[Boltzmann equation in r²SCAN+U] La3FeO6 in Cmc21: share of the lattice thermal conductivity that is tunnelling between modes at 300 K by the Boltzmann equation in r2SCAN+U = 12.10 %, mean width of the phonons, as a share of their frequency, at 300 K by the Boltzmann equation in r2SCAN+U = 2.59 %
[Boltzmann equation in r²SCAN+U] infinite-layer SrCuO2 in P4/mmm: share of the lattice thermal conductivity that is tunnelling between modes at 300 K by the Boltzmann equation in r2SCAN+U = 2.61 %, mean width of the phonons, as a share of their frequency, at 300 K by the Boltzmann equation in r2SCAN+U = 2.31 %
[Boltzmann equation in r²SCAN+U] delafossite CuGaO2 in R-3m: share of the lattice thermal conductivity that is tunnelling between modes at 300 K by the Boltzmann equation in r2SCAN+U = 0.55 %, ratio of the best direction's lattice thermal conductivity to the worst's at 300 K by the Boltzmann equation in r2SCAN+U = 1.63, lattice thermal conductivity in its worst direction at 300 K by the Boltzmann equation in r2SCAN+U = 23.21 W/(m K), mean width of the phonons, as a share of their frequency, at 300 K by the Boltzmann equation in r2SCAN+U = 1.89 %, mean lattice thermal conductivity at 300 K by the Boltzmann equation in r2SCAN+U = 28.07 W/(m K), mean lattice thermal conductivity in r2SCAN+U at 300 K in grains of 20 nm = 7.82 W/(m K)
[Boltzmann equation in r²SCAN+U] Pb2Ti4O9F2 in C2/m: share of the lattice thermal conductivity that is tunnelling between modes at 300 K by the Boltzmann equation in r2SCAN+U = 39.12 %, ratio of the best direction's lattice thermal conductivity to the worst's at 300 K by the Boltzmann equation in r2SCAN+U = 1.75, lattice thermal conductivity in its worst direction at 300 K by the Boltzmann equation in r2SCAN+U = 1.61 W/(m K), mean width of the phonons, as a share of their frequency, at 300 K by the Boltzmann equation in r2SCAN+U = 5.10 %, mean lattice thermal conductivity at 300 K by the Boltzmann equation in r2SCAN+U = 2.03 W/(m K)
[Boltzmann equation in r²SCAN+U] MnWO4 in P2/c: share of the lattice thermal conductivity that is tunnelling between modes at 300 K by the Boltzmann equation in r2SCAN+U = 5.00 %, mean width of the phonons, as a share of their frequency, at 300 K by the Boltzmann equation in r2SCAN+U = 1.90 %
[Boltzmann equation in r²SCAN+U] BaCaV2O7 in Pnma: share of the lattice thermal conductivity that is tunnelling between modes at 300 K by the Boltzmann equation in r2SCAN+U = 50.19 %, ratio of the lattice thermal conductivity in r2SCAN+U at 300 K in the best direction to that in the worst = 1.47, lattice thermal conductivity in r2SCAN+U at 300 K in the worst direction = 0.71 W/(m K), mean width of the phonons, as a share of their frequency, in r2SCAN+U at 300 K = 6.7 %, mean lattice thermal conductivity at 300 K by the Boltzmann equation in r2SCAN+U = 0.86 W/(m K)
[Boltzmann equation in r²SCAN+U] MnSO4 in Cmcm: share of the lattice thermal conductivity that is tunnelling between modes at 300 K by the Boltzmann equation in r2SCAN+U = 8.00 %, mean width of the phonons, as a share of their frequency, in r2SCAN+U at 300 K = 2.8 %
[Boltzmann equation in r²SCAN+U] CuGeO3 in R-3: share of the lattice thermal conductivity that is tunnelling between modes at 300 K by the Boltzmann equation in r2SCAN+U = 13.49 %, mean width of the phonons, as a share of their frequency, in r2SCAN+U at 300 K = 1.7 %
[Boltzmann equation in r²SCAN+U] tetragonal spinel Mn2TiO4: share of the lattice thermal conductivity that is tunnelling between modes at 300 K by the Boltzmann equation in r2SCAN+U = 9.68 %, mean width of the phonons, as a share of their frequency, at 300 K by the Boltzmann equation in r2SCAN+U = 3.10 %
[Boltzmann equation in r²SCAN+U] CaCuSi4O10 in P4/ncc: share of the lattice thermal conductivity that is tunnelling between modes at 300 K by the Boltzmann equation in r2SCAN+U = 41.25 %, mean width of the phonons, as a share of their frequency, at 300 K by the Boltzmann equation in r2SCAN+U = 4.80 %
[Boltzmann equation in r²SCAN+U] Li4NiSi2O7 in Cc: share of the lattice thermal conductivity that is tunnelling between modes at 300 K by the Boltzmann equation in r2SCAN+U = 12.43 %, mean width of the phonons, as a share of their frequency, in r2SCAN+U at 300 K = 1.7 %
[Boltzmann equation in r²SCAN+U] Sc3MoO6 in R-3: share of the lattice thermal conductivity that is tunnelling between modes at 300 K by the Boltzmann equation in r2SCAN+U = 4.62 %, mean width of the phonons, as a share of their frequency, at 300 K by the Boltzmann equation in r2SCAN+U = 1.19 %
[Boltzmann equation in r²SCAN+U] MgTi2O5 in C2/c: share of the lattice thermal conductivity that is tunnelling between modes at 300 K by the Boltzmann equation in r2SCAN+U = 9.30 %, ratio of the best direction's lattice thermal conductivity to the worst's at 300 K by the Boltzmann equation in r2SCAN+U = 1.22, lattice thermal conductivity in its worst direction at 300 K by the Boltzmann equation in r2SCAN+U = 7.41 W/(m K), mean width of the phonons, as a share of their frequency, in r2SCAN+U at 300 K = 2.2 %, mean lattice thermal conductivity in r2SCAN+U at 300 K = 7.96 W/(m K)
[Boltzmann equation in r²SCAN+U] argutite (GeO2): share of the lattice thermal conductivity that is tunnelling between modes at 300 K by the Boltzmann equation in r2SCAN+U = 0.56 %, ratio of the best direction's lattice thermal conductivity to the worst's at 300 K by the Boltzmann equation in r2SCAN+U = 1.59, lattice thermal conductivity in its worst direction at 300 K by the Boltzmann equation in r2SCAN+U = 39.03 W/(m K), mean width of the phonons, as a share of their frequency, at 300 K by the Boltzmann equation in r2SCAN+U = 0.86 %, mean lattice thermal conductivity in r2SCAN+U at 300 K = 46.8 W/(m K) [measured: GeO2 (P42/mnm): thermal conductivity 52.9 W/(m K) (film, 1100 nm, along c, 300 K, time-domain thermoreflectance)]
[Boltzmann equation in r²SCAN+U] BiNi2BP2O10 in P21/m: share of the lattice thermal conductivity that is tunnelling between modes at 300 K by the Boltzmann equation in r2SCAN+U = 12.25 %, mean width of the phonons, as a share of their frequency, at 300 K by the Boltzmann equation in r2SCAN+U = 2.26 %
[Boltzmann equation in r²SCAN+U+rVV10] CrI3 in P63/mcm: share of the lattice thermal conductivity that is tunnelling between modes at 300 K by the Boltzmann equation in r2SCAN+U = 0.89 %, mean width of the phonons, as a share of their frequency, at 300 K by the Boltzmann equation in r2SCAN+U = 1.32 %